{"compound": "HfZrPtTe₆", "space_group": "Cm", "method": "r2SCAN+rVV10", "mean atomic volume [Å^3/atom]": 29.7}
{"compound": "HfTiNbCu", "space_group": "P4mm", "method": "DFT-HSE06", "remark": "without LO-TO splitting", "maximum zone-center phonon frequency (no LO-TO splitting) [cm^-1]": 248}
{"compound": "MgHgTe2", "space_group": "P-4m2", "method": "DFT-HSE06", "theoretical VBM–CBM gap [eV]": 1.38}
{"compound": "silver aluminum diselenide", "space_group": "P4̄m2", "system": "(001)-plane biaxial strain: +0.75%", "method": "DFT-PBEsol", "lowest Γ-point phonon frequency excluding acoustic modes (imaginary reported as negative) [cm^-1]": 45.09, "Tr(κL)/3 at 300 K [W/m·K]": 1.899, "κL perpendicular to c at 300 K [W/m·K]": 2.223, "κL,c(300 K) [W/m·K]": 1.252, "isotopically pure lattice thermal conductivity κ_pure at 300 K, averaged over x, y and z [W/m·K]": 1.909}
{"compound": "TaNb3CN3", "space_group": "P4mm", "method": "PET-OMat-S (machine-learned potential)", "mean atomic volume [Å^3/atom]": 11.1}
{"compound": "PbN3Cl", "space_group": "P21/m", "system": "+0.8% uniaxial strain along [001]", "method": "DFT-r2SCAN", "theoretical smallest valence-to-conduction band gap at the same k-point [eV]": 3.274}
{"compound": "MgMnCo₂", "space_group": "P4/mmm", "method": "DFT-r2SCAN", "magnetization M [Bohr magnetons per atom]": 1.01}
{"compound": "LaLuSe₃", "space_group": "Pnma", "method": "r2SCAN+D3(BJ)-ATM", "mean atomic volume [Å^3/atom]": 27.1}
{"compound": "tellurium(VI) oxide", "space_group": "Pnnm", "method": "rVV10", "mean atomic volume [Å^3/atom]": 12.5, "measured": "TeO3 (R-3c): volume 11.35 Å³/atom (diffraction)"}
{"compound": "δ-AuSn", "space_group": "P6₃/mmc", "method": "HISS", "density of states within about 0.2 eV of the Fermi energy [states/eV per atom]": 0.301, "average Fermi velocity [10⁵ m/s]": 11.98}
{"compound": "SnO2", "space_group": "I-4", "method": "PBEsol+D3(BJ)", "remark": "doubtful: it includes the strain energy of another functional's geometry", "E_f [eV/atom]": -1.32, "measured": "SnO2 (cassiterite, P42/mnm): formation enthalpy -581 kJ/mol (298 K)"}
{"compound": "CaHgF₄", "space_group": "P4/mmm", "method": "DFT-HSE06", "E_f [eV/atom]": -2.79}
{"compound": "GaAl₂Sb₃", "space_group": "P3m1", "system": "at 2 GPa", "method": "DFT-r2SCAN", "lowest Γ-point phonon frequency excluding acoustic modes (imaginary reported as negative) [cm^-1]": 45.05, "Tr(κL)/3 at 300 K [W/m·K]": 41.60, "κL perpendicular to c at 300 K [W/m·K]": 43.32, "κL,c(300 K) [W/m·K]": 38.16, "isotopically pure lattice thermal conductivity κ_pure at 300 K, averaged over x, y and z [W/m·K]": 42.52}
{"compound": "NbRuBi", "space_group": "F4̄3m", "method": "AK13", "electron band mass [m_0]": 0.32}
{"compound": "CsRbLi2Se2", "space_group": "P4mm", "method": "SG4", "incompressibility [GPa]": 20}
{"compound": "TiIrRhPt", "space_group": "Pmmm", "system": "+1.5% [100] uniaxial strain", "method": "DFT-HSE06", "mean atomic volume [Å^3/atom]": 14.2}